Benchmark for PbCoHBP2O9 (P-1)

### Volume
| source | value | notes |
|---|---|---|
| r2SCAN+U | 11.33 Å³/atom | calculated |
| measured | 11.18 Å³/atom | 293 K, diffraction |